DFT results

Compound & Space group & Case & Functional & Remark & Result & measured \\
\hline
Mo2PtRh & Cmmm & - & DFT-LDA & - & density of states within about 0.2 eV of the Fermi energy 0.733 states/eV per atom; ⟨v$_F$⟩ 4.710 10⁵ m/s & - \\
NaGeAs & R3m, #160 & - & HSE06 hybrid DFT & - & theoretical bandgap 0.78 eV & - \\
LiBa$_2$SbO & P4/mmm, #123 & - & rSCAN & - & theoretical bandgap 0.00 eV & - \\
B2NP & P-4m2 & at 4 GPa & HSE06 hybrid DFT & - & theoretical min. direct gap 2.202 eV & - \\
GaAl$_2$N$_2$P & Cm, #8 & - & r2SCAN meta-GGA & - & electron effective mass 0.32 mₑ & - \\
ordered Cd$_{0.375}$Zn$_{0.625}$S$_{0.75}$Se$_{0.25}$ & P3m1, #156 & - & r2SCAN meta-GGA & - & unit-cell parameter a 3.966 Å; cell parameter along the c axis 26.34 Å; crystallographic density D$_x$ 4.696 g cm⁻³; average nearest-neighbor distance 2.406 Å & - \\
MgLa2GaN & P4/mmm & - & PET-OMat-S (machine-learned potential) & - & cell volume per atom 22.9 A^3/atom & - \\
CdCN2 & R-3m & - & DFT-LDA & - & cell volume per atom 12.5 A^3/atom & volume = 13.10 Å³/atom (diffraction) \\
SrMgPt2Si2 & P-3m1 & - & r2SCAN meta-GGA & - & density of states within about 0.2 eV of the Fermi energy 0.341 states/eV per atom; Drude plasma energy ħω_p averaged over directions 5.649 eV; basal-plane Drude plasma energy ħω_p 6.822 eV; intraband plasma frequency ω$_p$ (E ∥ c) 1.629 eV; product of resistivity and electron mean free path, averaged over directions 13.51 10⁻¹⁶ Ω m²; (ρλ)_ab 9.453 10⁻¹⁶ Ω m² & - \\
CuAl2-type iron digermanide & - & [001] axis strained uniaxially by -1.6% & PBEsol+SOC & - & density of states within about 0.2 eV of the Fermi energy 0.477 states/eV per atom; maximum local spin moment 1.327 μ_B; maximum magnitude of the site-projected orbital moment 0.022 μ_B & unstrained FeGe2 (I4/mcm): ordered moment = 1 μB (for Fe, 4.2 K, approximate) \\
La$_2$PdCuGe$_2$ & P$\bar{6}$m2, #187 & keeping the La$_2$NiCuGe$_2$ lattice & DFT-LDA & - & density of states within about 0.2 eV of the Fermi energy 0.460 states/eV per atom & - \\
ordered PbSe$_{0.5}$Te$_{0.5}$ & P4/nmm, #129 & biaxially strained by +1.6% in the (001) plane & PET-OMat-S (machine-learned potential) & - & lowest ω$_{opt}$(Γ) (< 0 if imaginary) -53.29 1/cm & - \\
YAuSe$_2$ & C2/m, #12 & - & DFT (PBEsol) & - & electron effective mass 0.30 mₑ & - \\
ordered LiSn$_{0.5}$Ge$_{0.5}$Se$_{0.5}$S$_{1.5}$ & Cm, #8 & - & DFT (PBEsol) & - & ε$_∞$ (isotropic average) 8.497; directionally averaged long-wavelength refractive index 2.915 & - \\
CuSi2P3 & Imm2 & - & r2SCAN meta-GGA & - & cell volume per atom 17.8 A^3/atom & - \\
Ga2STe2 & I41md & - & MS-PBEl & - & theoretical min. direct gap 1.162 eV & - \\
copper indium telluride & I$\bar{4}$2d, #122 & [100] axis strained uniaxially by -3% & HISS & - & theoretical min. direct gap 1.394 eV; energy difference ΔE with respect to the unstrained lattice 3.312 meV per atom; uniaxial stress σ (positive in tension) -1.130 GPa & unstrained CuInTe2 (chalcopyrite, I-42d): band gap = 0.95 eV (298 K) \\
AsSeCl & P3m1, #156 & at 3 GPa & rVV10 & - & cell volume per atom 23.0 A^3/atom & - \\
Pt$_3$Se$_2$ & R32, #155 & - & MACE-MPA-0 (machine-learned potential) & - & cell volume per atom 19.1 A^3/atom & - \\
stannite Cu$_2$CdSiTe$_4$ & I$\bar{4}$2m, #121 & biaxially strained by +1% in the (001) plane & r2SCAN meta-GGA & without LO-TO splitting & highest-frequency Γ mode without LO–TO splitting 346 1/cm & - \\
InSc$_3$Ag$_2$ & P4/mmm, #123 & - & TPSS & - & enthalpy of formation -0.34 eV per atom & - \\
tetragonal SrCuO$_2$ & - & biaxially strained by -0.8% in the (001) plane & DFT-LDA & - & lowest ω$_{opt}$(Γ) (< 0 if imaginary) 156.9 1/cm & - \\
NbVMoO$_8$ & Cm, #8 & - & r2SCAN+rVV10 & doubtful: it includes the strain energy of another functional's geometry & E$_{mix}$ (ref. V$_2$MoO$_8$ and Nb$_2$MoO$_8$, both Cm) 6.798 meV per atom & - \\
manganese hexafluorotitanate & R$\bar{3}$, #148 & - & BLYP & - & net spin moment 0.62 μB per atom & - \\
A15 V$_3$Ge & - & [001] axis strained uniaxially by -1.5% & r2SCAN meta-GGA & - & lowest ω$_{opt}$(Γ) (< 0 if imaginary) 110.5 1/cm & - \\
ordered Mg$_{0.5}$Zn$_{0.5}$O & Cmmm, #65 & at 1.5 GPa & r2SCAN meta-GGA & - & theoretical min. direct gap 2.627 eV & Mg0.5Zn0.5O (alloy, P63mc): band gap = 4.5 eV (film) \\
SrPd2Pt2Ag & Imm2 & - & SevenNet-0 (machine-learned potential) & - & lowest ω$_{opt}$(Γ) (< 0 if imaginary) 51.30 1/cm & - \\
ordered In$_{0.6}$Al$_{0.4}$P$_{0.4}$Sb$_{0.6}$ & R3m, #160 & biaxially strained by +1.5% in the (0001) plane & GAM & without LO-TO splitting & highest-frequency Γ mode without LO–TO splitting 404 1/cm & - \\
scandium monotelluride & P6$_3$/mmc, #194 & biaxially strained by +1.6% in the (0001) plane & PET-OMat-S (machine-learned potential) & - & cell volume per atom 26.0 A^3/atom & unstrained ScTe (P63/mmc): volume = 24.71 Å³/atom (293 K, diffraction) \\
Ti$_2$Sn & P$\bar{6}$2m, #189 & - & r2SCAN meta-GGA & - & c-axis resistivity–mean free path product 23.38 10⁻¹⁶ Ω m² & - \\
ScY$_2$N$_3$ & Immm, #71 & - & DFT (PBEsol) & - & crystallographic density D$_x$ 5.516 g cm⁻³; average nearest-neighbor distance 2.330 Å; unit-cell parameter a 3.341 Å; cell parameter along the b axis 4.751 Å; cell parameter along the c axis 10.04 Å; average nearest-neighbor distance at the 6-coordinate Y site 2.390 Å & - \\
CdInPTe & R3m, #160 & - & HSE06 hybrid DFT & - & theoretical min. direct gap 0.563 eV & - \\